DFT results

formula  space group  method  remark  result  experiment
Nb₅Ti  P-3m1  r²SCAN+rVV10  -  largest atomic moment 0.52 μB; magnetisation 0.10 T; size of the spin polarisation at Fermi level 9 %; lead of parallel spins over the best other order 10 meV per magnetic atom  -
Mg3ZrNi8Ga3Ge  Pm-3m  r2SCAN  the magnetic order is undecided  largest atomic moment 0.19 μB; magnetisation 0.00 T; size of the spin polarisation at Fermi level 0.00 %; lead of parallel spins over the best other order -1 meV per magnetic atom  -
NiCdO₂  R-3m  r²SCAN+U  -  largest atomic moment 1.70 μB; magnetisation 0.00 T; lead of parallel spins over the best other order -5 meV per magnetic atom  -
Y₉Ba₂P₈  R-3m  r²SCAN+rVV10  the magnetic order is undecided  largest atomic moment 0.20 μB; magnetisation 0.01 T; size of the spin polarisation at Fermi level 24 %; lead of parallel spins over the best other order 0.0 meV per magnetic atom  -
Dy4CrMn3BeB15  Pm  r2SCAN  4f moments left out  largest atomic moment 2.26 μB; magnetisation 0.00 T; size of the spin polarisation at Fermi level 0.00 %; lead of parallel spins over the best other order -63 meV per magnetic atom  -
Mn₂C  Pnnm  r2SCAN  -  largest atomic moment 2.55 μB; magnetisation 1.95 T; size of the spin polarisation at Fermi level 13 %; lead of parallel spins over the best other order 75 meV per magnetic atom  -
V2O3  C2/c  r²SCAN+U  the magnetic order is undecided  largest atomic moment 1.46 μB; magnetisation 0.00 T  ordered moment = 1.2 μB (for V, neutron diffraction)
L10 MnPd  P4/mmm  r2SCAN  -  largest atomic moment 4.13 μB; magnetisation 0.00 T; size of the spin polarisation at Fermi level 0.00 %; lead of parallel spins over the best other order -167 meV per magnetic atom  MnPd (CuAuI type, P4/mmm): ordered moment = 4.4 μB (for Mn, 298 K, neutron diffraction)
Ti₃Se₄  P6₃/m  r²SCAN+D4  the magnetic order is undecided  largest atomic moment 0.24 μB; magnetisation 0.00 T; size of the spin polarisation at Fermi level 3 %; lead of parallel spins over the best other order 0.0 meV per magnetic atom  -
Ir₂Sr₃O₈  P-62c  r2SCAN  -  largest atomic moment 0.78 μB; magnetisation 0.00 T; lead of parallel spins over the best other order -38 meV per magnetic atom  -
Sc₄N₃  Pm-3m  r2SCAN  the magnetic order is undecided  largest atomic moment 0.05 μB; magnetisation 0.04 T; size of the spin polarisation at Fermi level 39 %; lead of parallel spins over the best other order 0.0 meV per magnetic atom  -
Cr₁₆O₂₃  P2  r²SCAN+U  -  largest atomic moment 2.52 μB; magnetisation 0.00 T; lead of parallel spins over the best other order -60 meV per magnetic atom  -